DFT results

HSE06 gives a sheet of SnGeSe2 (+1% biaxial strain in its plane) a theoretical band gap Eg of 1.40 eV.
r2SCAN gives monoclinic NiCo₃ (P2/m) (+1.5% [001] uniaxial strain) a theoretical band gap Eg of 0.00 eV.
mBJ gives orthorhombic ordered Sc₀.₅In₀.₂₅Al₀.₂₅N (Pmmm) ((001) in-plane biaxial strain of +1.5%, no out-of-plane cell relaxation) a theoretical band gap Eg of 1.86 eV.
PBE0 gives cubic ordered Sc₀.₂₅In₀.₇₅N (Pm-3m) (-1.2% [111] uniaxial strain) a theoretical band gap Eg of 1.73 eV.
BLYP gives tetragonal Re₂AuNaO₈ (I-4) (1.5 GPa) a theoretical band gap Eg of 1.18 eV.
r²SCANh gives Sr2TiSnO6 (I4/m) (+0.8% uniaxial strain along [100]) a theoretical band gap Eg of 4.41 eV.
r2SCAN predicts that a sheet of Bi2Te3 has a theoretical band gap Eg of 1.24 eV.
HSE06@PBE predicts that monoclinic AlPS₂Te₂ (C2) has a theoretical band gap Eg of 1.21 eV.
HSEsol gives SiO2 (P41212) (at 4 GPa) a theoretical band gap Eg of 7.66 eV. As measured, SiO2 (phase not stated) at ambient pressure has a band gap of 8.95 eV.
LAK predicts that InGa3O6 (Cm) has a theoretical band gap Eg of 2.20 eV. In the lab, In0.5Ga1.5O3 (alloy, monoclinic beta-Ga2O3 type (dominant), C2/m) shows a band gap of 4.55 eV (film).
LDA gives monoclinic manganese dichloride (C2/m) ((001) in-plane biaxial strain of +2.4%, no out-of-plane cell relaxation) a theoretical band gap Eg of 1.57 eV.
PBE gives orthorhombic ordered Ga₀.₇₅Al₀.₂₅P₀.₅Sb₀.₅ (Amm2) (remark: doubtful: the gap is so narrow that the bands may be crossed or inverted) a theoretical band gap Eg of 0.14 eV.
r²SCAN+rVV10 predicts that a 2D form of MoTaTe₄ (biaxially strained in plane by +2%) has a theoretical band gap Eg of 0.00 eV.
HSE06 gives trigonal ordered In₀.₅Ga₀.₅As (P3m1) (lattice fixed to that of InGaSb₂) a theoretical band gap Eg of 0.00 eV. When In0.5Ga0.5As (alloy, F-43m) is measured, the band gap is 0.72 eV (polycrystal, 300 K, direct, n = 5e16 to 2.5e18 cm-3, photoconductivity).
r2SCAN gives hexagonal ordered Co₂Ge₀.₅Si₀.₅ (P-6m2) (lattice fixed to that of Pd₄GeSi) a theoretical band gap Eg of 0.00 eV.
PBEsol gives trigonal Nb₃Hf₃C₄ (P3m1) (7.5 GPa) a theoretical band gap Eg of 0.00 eV.
GFN1-xTB (tight binding) gives monoclinic ordered Ge₀.₂₅Si₀.₇₅ (Cm) a theoretical band gap Eg of 0.30 eV.
MS2 gives rhombohedral ordered LiTa₀.₅Nb₀.₅O₃ (R-3) (+1.5% [0001] uniaxial strain) a theoretical band gap Eg of 2.89 eV.
LDA (VWN) gives orthorhombic Zr₂PbBaO₆ (Amm2) a theoretical band gap Eg of 3.43 eV.
PBEsol predicts that Hf3Zr3O2 (C2) (-2% biaxial strain in the (001) plane) has a theoretical band gap Eg of 0.00 eV.
HSE06 gives alpha-germanium monoselenide a theoretical band gap Eg of 1.38 eV. As measured, GeSe (Pnma) has a band gap of 1.0 eV (single crystal, optical absorption).
r²SCAN+D3(BJ) predicts that InGaSeTe (P-6m2) has a theoretical band gap Eg of 0.66 eV.
HSE06@PBE predicts that Mg2ZnO3 (Immm) (+1% biaxial strain in the (010) plane) has a theoretical band gap Eg of 4.37 eV.
PBE predicts that rhombohedral Zn₆MgSe₇ (R3m) has a theoretical band gap Eg of 1.23 eV.
revPBE gives orthorhombic SnZn₃Pt₃Sb (Pmm2) a theoretical band gap Eg of 0.00 eV.
B3LYP gives tetragonal Hg₃SeTe₂ (I-4m2) a theoretical band gap Eg of 0.24 eV.
GLLB-SC predicts that trigonal ordered Cd₀.₂₅Mg₀.₇₅S₀.₇₅Te₀.₂₅ (P3m1) has a theoretical band gap Eg of 2.16 eV.
PBE predicts that monoclinic Al₂GaAsSb₂ (Pm) (under +1.5% shear between [010] and [100]) has a theoretical band gap Eg of 0.37 eV.
LDA predicts that trigonal Cu₂NiCo (P3m1) has a theoretical band gap Eg of 0.00 eV.
HSE06 predicts that a sheet of ScGeSbTe4 (remark: doubtful: the step to a band edge, which was taken from another method's bands, may not hold here) has a theoretical band gap Eg of 0.57 eV.
GLLB-SC gives normal spinel dimagnesium titanate a theoretical band gap Eg of 7.08 eV.
PBE0 gives orthorhombic NbTa₂AsO₁₀ (Amm2) a theoretical band gap Eg of 5.45 eV.